Compound	Symmetry	Case	experimental value	Method	Volume per atom [A^3/atom]
BiHgO₂	P2₁/m	-	-	PBE+D3(BJ)	18.1
Tl5Ga3	C2/m	-	-	DFT-PBEsol	24.6
ε-HfH₂	-	-	volume = 8.79 Å³/atom (diffraction)	rev-vdW-DF2	8.6
Ga₅BN₄P₂	P3m1	-	-	DFT-PBEsol	12.7
rock salt ZrN	Fm3̄m	+1.5% biaxial strain in the (110) plane	unstrained ZrN (Fm-3m): volume = 11.99 Å³/atom (diffraction)	DFT (r2SCAN)	12.3
NiIrMn₆N₂	P4/mmm	-	-	DFT-PBEsol	10.1
ZrSi4C5	Imm2	-	-	GFN1-xTB (tight binding)	12.2
ZrSSe	P-3m1	-	-	optB88-vdW	24.2